* triclinic C₁₈H₄I₄N₄S₄ (space group P1̄): rVV10 V/N 16 A^3/atom
* trigonal Sn₆Ge₅Si (space group P3m1), -2.4% biaxial strain in the (0001) plane: GFN1-xTB (tight binding) V/N 28 A^3/atom
* NpAu2Sn2 (space group I4/mmm): LDA (remark: not the ground state) V/N 22 A^3/atom
* rhombohedral WAl₅ (space group R32), -1% biaxial strain in the (10-10) plane: OFR2 V/N 15 A^3/atom
* rhombohedral MnGeF₄ (space group R3̄m): rVV10 V/N 13 A^3/atom
* cubic FeNi (space group Pm3̄m): GGA-PBEsol V/N 11 A^3/atom [expt.: FeNi (P4/mmm): volume 11.49 Å³/atom (diffraction)]
* orthorhombic Au₂ZnSiSe₄ (space group Pmn2₁), -3% uniaxial strain along [001]: GGA-PBEsol V/N 23 A^3/atom
* beta-Cr2N (space group P-31m), -1.6% uniaxial strain along [0001]: r²SCAN V/N 10 A^3/atom [expt.: unstrained Cr2N (P-31m): volume 9.97 Å³/atom (diffraction)]
* monoclinic PbMg₂SeTe₂ (space group Cm): WC V/N 35 A^3/atom
* tetragonal CrAg₃Te₄ (space group P4̄2m): PET-OMat-S (machine-learned potential) V/N 29 A^3/atom
* monoclinic LiMgAg₂Au₃ (space group C2): GGA-PBEsol V/N 18 A^3/atom
* tetragonal Mo₂VSi₂ (space group P4/mbm): PET-MAD-S 1.6 (machine-learned potential) V/N 14 A^3/atom
* Pd2Ni2SnGe (space group C2/m): HSE V/N 15 A^3/atom
* WC-type ZrSe (space group P-6m2): GGA-PBEsol V/N 19 A^3/atom
* cubic WPd₃ (space group Pm3̄n): r²SCAN V/N 15 A^3/atom
* tetragonal CsCuO (space group I4/mmm): GGA-PBEsol V/N 24 A^3/atom [expt.: CsCuO (Ama2): volume 25.60 Å³/atom (diffraction)]
* cubic CsPbCl₃, +1% biaxial strain in the (001) plane: AM05 V/N 37 A^3/atom [expt.: unstrained CsPbCl3 (Pm-3m): volume 35.22 Å³/atom (diffraction)]
* tetragonal HfZrNbSb (space group I4/mmm): SevenNet-l3i5 (machine-learned potential) V/N 21 A^3/atom
* tetragonal SiC (space group P4̄m2), +0.5% biaxial strain in the (001) plane: PET-OMat-S (machine-learned potential) V/N 11 A^3/atom [expt.: unstrained SiC (R3m): volume 10.36 Å³/atom (diffraction)]
* hexagonal TiZnGa (space group P6₃/mmc): r²SCAN V/N 15 A^3/atom
* monoclinic Ag₃P₁₁ (space group Cm): r²SCAN V/N 20 A^3/atom [expt.: volume 20.31 Å³/atom (diffraction)]
* monoclinic HfNiSi₃ (space group P2/m), +0.8% biaxial strain in the (100) plane: SevenNet-l3i5 (machine-learned potential) V/N 15 A^3/atom
* orthorhombic Sc₅AsSe₄ (space group Immm): GGA-PBEsol V/N 20 A^3/atom
* orthorhombic Sn₄CSi₃ (space group Amm2), +1% biaxial strain in the (001) plane: GGA-PBEsol V/N 24 A^3/atom